rock-salt TiN in Fm-3m, +1.5% uniaxial strain along [110] / PBEsol / cell volume per atom 9.4 A^3/atom [lab value: unstrained TiN (Fm-3m): volume 9.49 Å³/atom (diffraction)]
Hf$_2$ZrTiN$_4$ in Cm, monoclinic, +3% (001) biaxial strain, out-of-plane dimension fixed / PBE / average DOS within approximately ±0.2 eV of the Fermi level 0.389 states/eV per atom
ZnSiO$_3$ (zinc metasilicate) in C2/m, monoclinic, [010] axis strained uniaxially by +3% / PET-MAD-S 1.6+D3(BJ) (machine-learned potential) (remark: without LO-TO splitting) / highest-frequency Γ mode without LO–TO splitting 935 cm⁻¹
NiFeCo in I4mm, tetragonal / MEAM (force field) / cell volume per atom 11.3 A^3/atom
HfTiO4 in Pmn21, +2.25% biaxial strain in the (001) plane, other dimensions held / PET-OMAD-S (machine-learned potential) / elastic strain energy 15.57 meV per atom / average in-plane normal stress (+ tensile, − compressive) 5.711 GPa
Cd$_2$HgF$_6$ in P$\bar{3}$m1, trigonal / LDA (VWN) / electron effective mass 0.36 m_0
zinc blende aluminum monophosphide in F$\bar{4}$3m, cubic, biaxially strained by +2.4% in the (110) plane / PBE / ρ$_{calc}$ 2.222 g/cm3 / average distance from each atom to its closest neighbor 2.401 Å / min. Al–1NN distance 2.401 Å / distance from aluminum to the furthest atom in its first coordination sphere 2.429 Å / ε$_{zz}$ (z normal to the (110) plane) -1.317 % [lab value: unstrained AlP (cubic, F-43m): density 2.4 g/cm³ (300 K)]
WC-type tantalum(III) nitride, biaxially strained by -2.4% in the (0001) plane / PBE / density of states at the Fermi level 0.030 states/eV per atom / elastic strain energy 33.16 meV per atom / average in-plane normal stress (+ tensile, − compressive) -20.94 GPa